First-principles data

According to HSE06+D3, InSeCl (indium selenochloride) (P3m1, #156) has a cell volume per atom of 27.2 Å³ per atom. At the DFT (LDA) level, rhombohedral potassium metaniobate (-1.5% (11-20) biaxial strain) (remark: doubtful) shows a hole effective mass mh* harmonically averaged over directions of 1.449 mₑ. At the hybrid DFT (HSE06) level, Ge₂MnSe₄ (C2/m, #12) (FM configuration) shows a magnetic moment of 0.50 μB per atom. At the DFT-PBEsol level, Heusler MnCo₂Si (+2% (111) biaxial strain) shows a magnetic moment of 1.25 μB per atom. When unstrained MnCo2Si (L2_1 Heusler, Fm-3m) is measured, the saturation moment per atom is 1.242 μB (5 K, SQUID magnetometry). According to v2-sregTM, TaMoPt4 (Pmmm) (on the lattice of VMoPt4) has a computed band-gap energy of 0.00 eV. At the HSE06+D3(BJ) level, 2H-tantalum disulphide (uniaxial strain ε = +1.2% along [1-100]) shows a cell volume per atom of 18.1 Å³ per atom. In experiments on unstrained TaS2 (P63/mmc), the volume is 19.18 Å³/atom (diffraction). At the DFT (r2SCAN) level, VNi₃ (R-3m, #166) (fixed NbNi₃ cell) (remark: doubtful: the average over energy may be far from the value at the Fermi level itself, and can even change the other way) shows a density of states within about 0.4 eV of the Fermi energy of 1.155 states/eV per atom. According to SCAN0, Mg₂SnSe₄ (Fd-3m, #227) has a computed band-gap energy of 1.27 eV. According to HSE06+D3, MoSe₂ (molybdenum(IV) selenide) (P-6m2, #187) (1.5 GPa) has a lattice parameter a of 3.244 angstrom, a c lattice constant of 6.940 angstrom, a D_calc of 6.664 g/cm3, an average nearest-neighbor distance of 2.500 angstrom, a minimum first-shell coordination distance d_min of Se of 2.500 angstrom and a d_max from Se to its first coordination shell of 2.500 angstrom. In experiments on MoSe2 (hexagonal, P63/mmc) at ambient pressure, the density is 6.9 g/cm³ (298 K). According to BEEF-vdW, BaCoSeSO8 (Cm) (spins parallel) has a largest atomic spin magnetic moment of 2.617 μ_B. According to DFT-PBEsol, TaRu2P2 (P-3m1) has a cell volume per atom of 14.6 Å³ per atom. At the PBEsol+D3(BJ) level, D03 Cu₃Sn (4 GPa) shows a density of states within about 0.2 eV of the Fermi energy of 0.201 states/eV per atom and an average Fermi velocity of 12.96 10⁵ m/s.